{"compound": "TiTaCr", "space_group": "Imma", "method": "r²SCAN", "average volume per atom [A^3/atom]": 15.2}
{"compound": "monoclinic C4H8N2OS", "space_group": "P21/c, monoclinic", "system": "at 4 gigapascals", "method": "r²SCAN+D3(BJ)", "average volume per atom [A^3/atom]": 7.8, "lab value": "C4H8N2OS (P21/c) at ambient pressure: volume = 10.29 Å³/atom (298 K, diffraction)"}
{"compound": "tetragonal CuAl3As2Se2", "space_group": "P-4m2, tetragonal", "method": "SCAN+rVV10", "average volume per atom [A^3/atom]": 22.0}
{"compound": "tetragonal ordered AlAs0.8Sb0.2", "space_group": "I-4, tetragonal", "system": "uniaxial [001] strain of +1.5%", "method": "PET-MAD-S 1.6 (machine-learned potential)", "average volume per atom [A^3/atom]": 24.3}
{"compound": "trigonal GeAs4STe6", "space_group": "P-3m1, trigonal", "system": "(0001) biaxial strain, ε = +1.5%", "method": "r²SCAN+rVV10", "average volume per atom [A^3/atom]": 27.1}
{"compound": "monoclinic Pb2SnSTeSe", "space_group": "Cm, monoclinic", "method": "r²SCAN", "average volume per atom [A^3/atom]": 30.1}
{"compound": "tetragonal ordered Mg0.5Cd0.5S", "space_group": "P4/mmm, tetragonal", "system": "at 12 gigapascals", "method": "r²SCAN", "average volume per atom [A^3/atom]": 17.1}
{"compound": "monoclinic BaSn2O3", "space_group": "C2/c, monoclinic", "system": "at 0.5 gigapascals", "method": "r²SCAN", "average volume per atom [A^3/atom]": 20.7}
{"compound": "hexagonal Mg7Pb", "space_group": "P-6m2, hexagonal", "method": "SCAN", "average volume per atom [A^3/atom]": 22.9}
{"compound": "orthorhombic C4H10N2O4", "space_group": "P212121, orthorhombic", "method": "r²SCAN+rVV10", "average volume per atom [A^3/atom]": 7.7, "lab value": "volume = 8.11 Å³/atom (diffraction)"}
{"compound": "TaSn3SSe7", "space_group": "P3m1", "system": "-0.5% biaxial strain in the (0001) plane", "method": "r²SCAN+D3(BJ)", "average volume per atom [A^3/atom]": 24.6}
{"compound": "cubic TiMnIrSn", "space_group": "F-43m, cubic", "method": "SCAN", "average volume per atom [A^3/atom]": 14.7}
{"compound": "Ni3AgSb2Bi", "space_group": "Cm", "method": "PBEsol", "average volume per atom [A^3/atom]": 17.7}
{"compound": "C36H32O4", "space_group": "P-1", "system": "at 2 GPa", "method": "PET-OMat-S+D3(BJ) (machine-learned potential)", "average volume per atom [A^3/atom]": 8.2, "lab value": "C36H32O4 (P-1) at ambient pressure: volume = 9.75 Å³/atom (293 K, diffraction)"}
{"compound": "trigonal CuIn2AlO5", "space_group": "P3m1, trigonal", "method": "BEEF-vdW", "average volume per atom [A^3/atom]": 13.0}
{"compound": "Al", "space_group": "Im-3m", "system": "at 5 GPa", "method": "SevenNet-0 (machine-learned potential)", "average volume per atom [A^3/atom]": 15.6, "lab value": "Al (Fm-3m) at ambient pressure: volume = 16.41 Å³/atom (diffraction)"}
{"compound": "hexagonal ordered HfTe0.5Se0.5", "space_group": "P-6m2, hexagonal", "method": "AM05", "average volume per atom [A^3/atom]": 20.4}
{"compound": "cubic KAl6", "space_group": "Pm-3m, cubic", "method": "HSE06", "average volume per atom [A^3/atom]": 34.8}
{"compound": "tetragonal Cs3AlF6", "space_group": "I4/mmm, tetragonal", "method": "SevenNet-l3i5+D3(BJ) (machine-learned potential)", "average volume per atom [A^3/atom]": 20.8, "lab value": "Cs3AlF6 (Fm-3m): volume = 20.26 Å³/atom (diffraction)"}
{"compound": "wurtz-stannite Ag2CdSiS4", "method": "r²SCAN", "average volume per atom [A^3/atom]": 22.2}
{"compound": "Fe8Al2Si", "space_group": "C2/m", "system": "no spin", "method": "PBEsol", "average volume per atom [A^3/atom]": 10.6}
{"compound": "CaGaGe", "space_group": "P63/mmc", "method": "r²SCAN", "average volume per atom [A^3/atom]": 22.2, "lab value": "volume = 22.31 Å³/atom (diffraction)"}
{"compound": "monoclinic CrSi", "space_group": "P21/c, monoclinic", "method": "r²SCAN", "average volume per atom [A^3/atom]": 11.7, "lab value": "CrSi (P213): volume = 12.33 Å³/atom (diffraction)"}
{"compound": "KVHFI2", "space_group": "Pmmm", "method": "SevenNet-0 (machine-learned potential)", "average volume per atom [A^3/atom]": 26.2}